Calculated properties

At the LDA level, Y$_2$CdSe$_4$ in #227 (P = 1.5 GPa) shows a volume of 26.4 Å³ per atom.

At the PBE level, Al2GaInN4 in #6 shows a formation energy of -0.73 eV per atom.

At the r2SCAN level, Ni2Co5Pt3 in P3m1 (remark: doubtful: it includes the strain energy of another functional's geometry) shows a formation energy of 0.04 eV per atom.

At the PBE level, Sr2HfRuO6 in I4/m (remark: doubtful: it includes the strain energy of another functional's geometry) shows a formation energy of -2.57 eV per atom.

According to WC, LaCuPb in #194 (remark: doubtful) has a density of states within about 0.2 eV of the Fermi level of 0.283 states/eV per atom.

According to rev-vdW-DF2, Mo$_4$S$_5$Se$_3$ in #156 ((0001) plane strained biaxially by +2%, remaining dimensions unchanged) has a mean distance to the nearest neighbour of 2.459 Å, a shortest distance from Mo to its first shell of neighbours of 2.427 Å and a longest distance from Mo to its first shell of neighbours of 2.544 Å.

According to PBEsol, cubic KCdF$_3$ in #221 has a theoretical band gap of 2.89 eV.

According to PBEsol, K$_3$ZnH$_5$ in #140 ((001) plane strained biaxially by -1.5%) has a lattice constant a of 7.237 Å, a lattice constant c of 11.10 Å, a density of 2.145 g/cm³, a mean distance to the nearest neighbour of 2.109 Å, a shortest distance from H to its first shell of neighbours of 1.642 Å and a longest distance from H to its first shell of neighbours of 2.774 Å. As measured, unstrained K3ZnH5 (I4/mcm) has a = 7.582, c = 11.167 Å (diffraction).

At the PBEsol level, AgLi$_3$H$_8$N$_4$ in #82 ((001) plane strained biaxially by +3%, remaining dimensions unchanged) shows an electron effective mass of 0.50 electron masses.

According to PBEsol, fcc La in Fm-3m has a mean Fermi velocity of 4.673 10⁵ m/s, a shear modulus (Hill average) of 16.76 GPa, a Young's modulus (Hill average) of 42.08 GPa, an energy relative to the hcp structure of -35.88 meV/atom, a Poisson's ratio (Hill average) of 0.255 and a longitudinal speed of sound in a polycrystal of 2.720 km/s. Experimentally, La (Fm-3m) has a Poisson's ratio of 0.28 (fcc, polycrystal, derived from measured elastic moduli). Experimentally, La (P63/mmc) has a Young's modulus of 37.46 GPa (polycrystal, 298 K). Experimentally, La (dhcp, P63/mmc) has a shear modulus of 14.3 GPa (300 K). Experimentally, La (hexagonal, P63/mmc) has a longitudinal speed of sound of 2770 m/s (293 K).

At the PBE+D3(BJ) level, In2SeS in P63mc (remark: without LO-TO splitting) shows a highest zone-center phonon of 270 cm⁻¹.

According to SCAN, HfMoN$_2$ in #156 (remark: doubtful: it includes the strain energy of another functional's geometry) has a formation energy of -0.98 eV per atom.